DFT results

According to DFT-r2SCAN, CoZn in Pm-3m, no. 221 has a net magnetization of 0.58 μ_B/atom.
According to DFT-r2SCAN, Ru5Nb4Ti in P4/mmm, no. 123 (+1.8% shear strain between [001] and [100]) has an average nearest-neighbor distance of 2.697 angstrom, a shortest Ti–neighbor distance in the first coordination shell of 2.636 angstrom and a longest Ti–neighbour distance in the first coordination sphere of 2.654 angstrom.
According to DFT-PBEsol, CuH in P63mc (+1% biaxial strain in the (10-10) plane) has a calculated VBM–CBM gap of 0.48 eV.
At the GW (G0W0 from LDA) level, cubic zirconia in Fm-3m, no. 225 shows a calculated smallest valence-to-conduction band gap at the same k-point of 5.356 eV. In the lab, ZrO2 (monoclinic, P21/c) shows a smallest direct gap of 5.3 eV (electron energy loss spectroscopy).
According to DFT-PBE, ordered Sn0.4Si0.6C in Cm, no. 8 (+2.4% uniaxial strain along [010], other dimensions held) has an average nearest-neighbor distance of 1.962 angstrom, a shortest C–neighbor distance in the first coordination shell of 1.880 angstrom and a longest C–neighbour distance in the first coordination sphere of 2.211 angstrom.
According to DFT-PBEsol, ZrAl2BaO6 in P4/mmm, no. 123 has a V/N of 10.5 Å³ per atom.
According to DFT (LDA), Sc4C3 in R-3m has a ΔHf of -0.34 eV per atom.
According to r2SCAN+SOC, In2B4N3Sb3 in P3m1, no. 156 (remark: doubtful: it includes the strain energy of another functional's geometry) has a ΔHf of 0.41 eV per atom.
At the DFT-PBE level, YSc2AlN4 in P2/m shows a bulk modulus B of 187 GPa.
According to DFT-r2SCAN, Cu2ZnCa3O6 in P2/m, no. 10 has a V/N of 11.8 Å³ per atom.
According to DFT-PBE, PtFeGd in Imma, no. 74 (+2.4% biaxial strain in the (001) plane, other dimensions held) has an average nearest-neighbor distance of 2.801 angstrom, a shortest Gd–neighbor distance in the first coordination shell of 3.091 angstrom and a longest Gd–neighbour distance in the first coordination sphere of 3.380 angstrom.
According to PET-OMat-S (machine-learned potential), CoPtW6 in Pm-3, no. 200 (remark: without LO-TO splitting) has an ω_max(Γ) of 253 cm⁻¹.